First-principles data

formula  space group  system  theory  remark  result  experimental value
SnCaBa  No. 62  -  optB86b-vdW  -  net moment 0.0 μB/atom  -
GaCo$_4$Fe$_3$  No. 115  -  r²SCAN  -  net moment 1.9 μB/atom  -
AgCuIn2Te2Se2 (120) surface  C2, monoclinic  -  r2SCAN+rVV10  -  surface energy 0.5 J/m2  -
Al$_2$Mo$_3$C  No. 213  -  GGA-PBEsol  -  calculated band gap 0.0 eV  band gap 0 eV (a metal, no gap)
MgMn2Rh2O8  Imm2  -  r2SCAN+U  -  density 5.31 g/cm³; energy above competing phases 42 meV/atom  -
ScBiSr$_2$O$_6$  No. 14  -  r2SCAN+rVV10  -  net moment 0.0 μB/atom  -
Ir$_5$Mn  No. 10  -  r2SCAN+rVV10, from the Fermi surface  -  mean plasma frequency 5.43 eV  -
Na$_2$CsP  No. 59  -  r²SCAN  -  lattice thermal conductivity along a at 300 K by the Boltzmann equation in r2SCAN 1.58 W/(m K); lattice thermal conductivity along b at 300 K by the Boltzmann equation in r2SCAN 1.08 W/(m K); lattice thermal conductivity along c at 300 K by the Boltzmann equation in r2SCAN 0.70 W/(m K); free path beyond which half of the heat is carried at 300 K by the Boltzmann equation in r2SCAN 13.5 nm; mean lattice thermal conductivity with one isotope of each element at 300 K by the Boltzmann equation in r2SCAN 1.12 W/(m K); share of the heat-carrying phonons' scattering that is by four-phonon collisions at 300 K by the Boltzmann equation in r2SCAN 13.0 %  -
beta-GaAgO$_2$  -  -  HSE  -  calculated band gap 1.9 eV  band gap 2.2 eV (powder)
NiLaCl  No. 164  -  HSE  -  calculated least direct gap 0.69 eV  -
Ca2Cu2Si3  Cmcm  -  r²SCAN  -  energy of formation -0.4 eV/atom  -
ordered ZnSn$_{0.5}$Ge$_{0.5}$P$_2$  No. 82  -  r2SCAN+rVV10  -  shear modulus 49 GPa; Young's modulus 121 GPa  -
LuAsO4  I41/amd  temperature: 300  GGA-PBEsol  -  lattice thermal conductivity along c at 300 K by the Boltzmann equation in PBEsol 11.13 W/(m K)  -
KSnSb  P63mc  temperature: 600, doping: 19  a constant relaxation time in r2SCAN with spin-orbit coupling  -  Seebeck coefficient with 10¹⁹ electrons per cm³ at 600 K from the bands alone -388 μV/K; Seebeck coefficient with 10¹⁹ holes per cm³ at 600 K from the bands alone 287 μV/K  -
(201)-oriented MnTa$_2$B$_2$ surface  No. 127  -  r2SCAN+rVV10  -  work function 4.6 eV  -
YSbSe$_3$  No. 62  -  r2SCAN+rVV10  -  volume 26 Å³/atom  -
Mo$_2$Ta$_2$O$_{11}$  No. 166  -  r2SCAN+rVV10  -  volume 15 Å³/atom  -
In$_2$Si$_2$O$_7$  No. 12  -  r2SCAN+rVV10  -  calculated band gap 3.6 eV  -
AsTeSe$_2$  No. 1  -  G0W0@r2SCAN  -  electrons' onset of fast impact ionisation by G0W0 4.93 eV; calculated band gap by G0W0, as the ionisation rates use it 3.21 eV; lifetime of electrons 15 eV above the conduction bottom by G0W0 0.57 fs  -
MoVAs$_2$  No. 26  -  time-dependent r2SCAN  -  main peak of electron energy loss by TDDFT 21.7 eV  -
G-phase Co$_{16}$Hf$_6$Ge$_7$  -  double counting: fixed, bands: r2scan, kelvin: 600  r2SCAN+DMFT at 600 K with a fixed double counting, paramagnetic, with an assumed rate for phonons  with mostly assumed scattering  resistivity at 600 K by DMFT 155 μΩ cm; paramagnet's Seebeck coefficient at 600 K by DMFT 10 μV/K  -
GaZnAgTe$_3$  No. 20  temperature: 300  r²SCAN  -  lattice thermal conductivity along c at 300 K by the Boltzmann equation in r2SCAN 3.10 W/(m K); rise in the lattice thermal conductivity in r2SCAN at 300 K with one isotope of each element 0.83 %  -
TiSrO$_3$  No. 38  -  r²SCAN  -  electronic permittivity by r2SCAN 5.50  TiSrO3 (Pm-3m): electronic permittivity 6.2 (from n squared)
Ca5Si7  P-62m  -  r2SCAN, for the best-conducting or the mean polarisation  above a zero of ε1 at 0.94 eV that is too damped to count  energy of the lowest plasmon for the best-conducting or the mean polarisation 13.90 eV  -